[mTASK] Zr2RuN3 (space group P-3m1, No. 164), using the Zr2NbN3 cell parameters: DOS within ~0.2 eV of E_F = 0.296 states/eV per atom
[DFT-r2SCAN] CdInGaSe2Te2 (space group C2, No. 5), at a pressure of 1 GPa: lowest zone-center optical phonon frequency (negative if imaginary) = 49.16 1/cm, average electronic part of the relative permittivity = 7.503, n_avg (long-wavelength limit, mean over directions) = 2.739
[rVV10] Sn7GeAs8Se8 (space group P2, No. 3), at a pressure of 2 GPa: volume per atom = 27.8 Å3/atom
[DFT-PBEsol] Sc6Se3TeO2 (space group C2/m, No. 12): bulk modulus K = 98 GPa
[DFT-PBEsol] Mg2TiGa (space group P4/mmm, No. 123) (remark: without LO-TO splitting): ω_max(Γ) = 336 1/cm
[evGW@r2SCAN] Zn4SSe2Te (space group Cm, No. 8): calculated bandgap = 2.61 eV
[DFT-PBEsol] Au2MgZnAs2 (space group P-4m2): lowest zone-center optical phonon frequency (negative if imaginary) = -43.57 1/cm
[OFR2] L21 NbFe2Al, (110) biaxial strain, ε = +1%: calculated bandgap = 0.30 eV
[DFT-r2SCAN] SnSi3 (space group Pmm2, No. 25): density = 3.605 g/cc, ⟨d_NN⟩ = 2.414 Å, a-axis length = 4.014 Å, unit cell dimension b = 6.634 Å, cell length c = 7.021 Å, mean separation ⟨d⟩ between tin and its 4 closest neighbors = 2.615 Å
[DFT-PBEsol] TaNbC2 (space group P-6, No. 174): volume per atom = 11.9 Å3/atom
[DFT-PBEsol] Mg4ZnO5 (space group R3m, No. 160): lowest zone-center optical phonon frequency (negative if imaginary) = 70.61 1/cm
[OFR2] W2Nb3C5 (space group P-6m2, No. 187), using the W2Mo3C5 cell parameters: DOS within ~0.2 eV of E_F = 0.480 states/eV per atom
[SOGGA] Cu3AsTe4 (space group I-42m) (remark: doubtful: it includes the strain energy of another functional's geometry): formation energy from the elements = 0.04 eV atom⁻¹
[MACE-MPA-0 (machine-learned potential)] AlScIn2N4 (space group Cmmm, No. 65): volume per atom = 11.5 Å3/atom
[DFT (LDA)] SnWS4 (space group R3m, No. 160): formation energy from the elements = -0.52 eV atom⁻¹
[DFT-PBEsol] InNbF6 (space group Fm-3m, No. 225): low-frequency dielectric constant = 8.6
[DFT-PBEsol] aluminium monoxycarbide (space group R-3m, No. 166): electron effective mass m* = 0.28 m0
[DFT-r2SCAN] Ca2AuGa3 (space group Cm, No. 8): DOS within ~0.2 eV of E_F = 0.394 states/eV per atom, Drude plasma energy ħω_p averaged over directions = 4.015 eV, ρ_0λ averaged over transport directions = 19.43 10⁻¹⁶ Ω m²
[DFT-r2SCAN] InVSe2 (space group P-6m2, No. 187), strained +1.5% in shear between [0001] and [1-100]: ⟨d_NN⟩ = 2.594 Å, minimum first-shell coordination distance d_min of Se = 2.468 Å, distance from selenium to the furthest atom in its first coordination sphere = 2.471 Å
[PBEsol+D4] cubic aluminium arsenide, (111) biaxial strain, ε = +2% (remark: without LO-TO splitting): ω_max(Γ) = 353 1/cm [expt.: unstrained AlAs (zinc blende, F-43m): highest zone-centre phonon 363 cm⁻¹ (Raman)]
[DFT-PBEsol] Al3Ga2PAs4 (space group Imm2) (remark: without LO-TO splitting): ω_max(Γ) = 415 1/cm
[DFT-r2SCAN] KGaSe2 (space group C2/c, No. 15), (001) biaxial strain, ε = +0.8%: calculated E_g (direct) = 2.992 eV
[BLYP] IrPt3 (space group Pm-3m, No. 221): DOS within ~0.2 eV of E_F = 1.527 states/eV per atom
[LDA+SOC] MgCdSnS3 (space group P3m1), +1% biaxial strain in the (11-20) plane: calculated bandgap = 0.49 eV
[DFT-r2SCAN] MgHg4STe4 (space group Imm2, No. 44) (remark: without LO-TO splitting): ω_max(Γ) = 306 1/cm
[r2SCAN+SOC] LaAgNiZn (space group R3m, No. 160): DOS within ~0.2 eV of E_F = 0.613 states/eV per atom, average Fermi velocity = 4.328 10⁵ m/s
[PET-MAD-S 1.6 (machine-learned potential)] AgTlSe2 (space group R-3m, No. 166), +2.4% biaxial strain in (11-20), no Poisson relaxation: strain energy per atom = 10.62 meV/atom, average in-plane normal stress (+ tensile, − compressive) = 2.837 GPa
[HISS] Mg4GeS5 (space group I4, No. 79): calculated bandgap = 2.61 eV
[DFT-r2SCAN] CoPd3 (space group Pm-3m, No. 221): calculated bandgap = 0.00 eV
[DFT-PBEsol] TlGaAlP3 (space group P3m1, No. 156): electron effective mass m* = 0.07 m0
[DFT-PBEsol] YIn2GaN4 (space group Pm, No. 6): volume per atom = 14.9 Å3/atom
[optB86b-vdW] face-centered cubic gold, +1.5% uniaxial deformation along [111] (remark: doubtful: the k-mesh, or the interpolation on it, may be too coarse): strain energy per atom = 0.089 meV/atom, uniaxial stress σ (positive in tension) = 0.703 GPa